DFT results

Task: estimate the DFT-r2SCAN result for As2Ca8Rb2Si3 [#166].
Answer: bulk modulus K 27 GPa

Q: What does DFT-PBEsol give for AgBa [#63]?
A: The V/N is 34.2 Å^3/atom.
In experiments on AgBa (Pnma), the volume is 35.86 Å³/atom (diffraction).

Q: What does DFT-r2SCAN give for Rb2Ti2O5 [Cmce]?
A: The elastic shear modulus is 12 GPa and the modulus of elasticity in tension is 34 GPa.

Q: What does DFT-HSE06 give for La2O6PdZn [#14]?
A: The calculated band gap E_g is 3.03 eV.